Calculated properties

Q: What does the study of adsorption in BEEF-vdW (on RPBE's structures) give for the (0001) surface of Ti17Ta3PtAu11C16 in P-3m1 (slab: large)?
A: The BEEF-vdW ensemble spread of the H* binding energy is 0.12 eV, the BEEF-vdW ensemble standard deviation of the OH adsorption energy is 0.18 eV and the BEEF-vdW ensemble spread of the difference between the H* and OH* binding energies is 0.20 eV.

Q: What does DFT-HSE06 give for In<sub>2</sub>AlAs<sub>3</sub> (indium aluminum arsenide) in I-4m2, #119?
A: The theoretical bandgap is 1.13 eV.

Q: What does DFT-r2SCAN give for Gd2YMg2Si3O11N in I-4?
A: The K<sub>0</sub> is 166 GPa.

Q: What does DFT-r2SCAN give for YZrOs<sub>4</sub> intermetallic in P6<sub>3</sub>mc, #186?
A: The average volume per atom is 17.3 Å3/atom.

Q: What does DD-RSH-CAM with spin-orbit coupling give for ordered W<sub>0.5</sub>Mo<sub>0.5</sub>SeS in P-6m2, #187?
A: The theoretical bandgap is 1.27 eV.
When W0.5Mo0.5SeS (alloy, P63/mmc) is measured, the optical gap is 1.74 eV (nanostructure, UV-Vis absorbance).

Task: estimate the r2SCAN+rVV10 result for the (111) surface of ReSeS in F-43m, #216 (remark: may be polar).
Answer: E<sub>surf</sub> 1.29 J m⁻²

Task: estimate the DD-RSH-CAM with spin-orbit coupling result for CaY<sub>2</sub>Te<sub>4</sub> (calcium yttrium telluride) in Pnma, #62.
Answer: theoretical bandgap 2.30 eV

Task: estimate the DFT-r2SCAN result for DyPaO4 in I41/amd.
Answer: modulus of rigidity 90 GPa and E-modulus 237 GPa

Task: estimate the DFT-r2SCAN result for LaCu<sub>2</sub>Si (lanthanum copper silicide) in P6<sub>3</sub>/mmc, #194.
Answer: average volume per atom 18.6 Å3/atom

Task: estimate the DFT-r2SCAN result for Mg<sub>30</sub>Zn<sub>8</sub>ZrO<sub>40</sub> (magnesium zinc zirconium oxide) in P3, #143.
Answer: ρ 4.35 g/cm3, energy relative to competing phases 94 meV atom⁻¹ and cohesive energy E<sub>c</sub> 4.95 eV atom⁻¹

Task: estimate the the study of a defect (r2SCAN, along one configuration coordinate) result for K on Ba's site in Ba4ZrO6 in R-3c.
Answer: Huang–Rhys parameter S of the defect center 24.3 and acceptor emission bandwidth at RT 0.59 eV

Q: What does RPBE give for the (10-13) surface of Ni<sub>2</sub>Si<sub>3</sub> (nickel silicide) in P6<sub>3</sub>/mmc, #194 (slab: large)?
A: The RPBE adsorption energy of H is -0.41 eV, the CO adsorption energy (RPBE) is -0.97 eV and the H adsorption energy minus CO adsorption energy (RPBE) is 0.56 eV.

Q: What does G0W0 with spin-orbit coupling give for Al2SnTe in I-42d?
A: The theoretical bandgap is 1.66 eV.

Task: estimate the RPBE result for the (001) surface of Hf5ZrZn6 in Cmmm.
Answer: RPBE adsorption energy of Cl -2.71 eV, OH adsorption energy (RPBE) -2.22 eV and Cl adsorption energy minus OH adsorption energy (RPBE) -0.49 eV

Task: estimate the r2SCAN+rVV10 result for ordered Ba<sub>0.625</sub>Ca<sub>0.375</sub>Te in R-3m, #166.
Answer: K<sub>0</sub> 35 GPa

Q: What does r2SCAN+U+rVV10 give for the (21-30) surface of CuSiO<sub>3</sub> in P6<sub>3</sub>/m, #176?
A: The E<sub>surf</sub> is 0.21 J m⁻².

Task: estimate the DFT-r2SCAN result for the (010) surface of Th<sub>2</sub>TiN<sub>3</sub> (thorium titanium nitride) in Immm, #71.
Answer: work function Φ 2.94 eV

Task: estimate the DFT-r2SCAN result for WSi<sub>2</sub>O<sub>7</sub> in P42<sub>1</sub>2, #90.
Answer: net spin moment 0.00 μB per atom

Q: What does HSEsol give for NaBi<sub>7</sub>Cu<sub>7</sub>RuO<sub>8</sub>Se<sub>8</sub> in Pm, #6?
A: The ρ is 8.45 g/cm3 and the energy relative to competing phases is 51 meV atom⁻¹.

Task: estimate the a fit to the RPA's screening (on r2SCAN's bands) result for TaBO<sub>4</sub> in I4<sub>1</sub>/amd, #141.
Answer: inverse screening length 1.51 Å⁻¹

Q: What does r2SCAN, from the Fermi surface give for Ta<sub>2</sub>CuAl<sub>3</sub> intermetallic in P6<sub>3</sub>/mmc, #194?
A: The ⟨ħω_p⟩ is 2.50 eV.

Q: What does DFT-HSE06 give for BaAg<sub>2</sub>GeSeS<sub>3</sub> in Cm, #8?
A: The theoretical smallest direct gap is 1.97 eV and the theoretical E<sub>gap</sub> with SO coupling is 1.46 eV.

Q: What does r2SCAN+rVV10 give for the (121) surface of PdPtS<sub>2</sub> (palladium platinum sulfide) in P4<sub>2</sub>/m, #84?
A: The valence band maximum below the vacuum level is 5.59 eV.

Q: What does DFT-r2SCAN give for the (11-1) surface of BaTi<sub>5</sub>O<sub>11</sub> (barium titanium oxide) in P2<sub>1</sub>/c, #14?
A: The E<sub>surf</sub> is 0.93 J m⁻².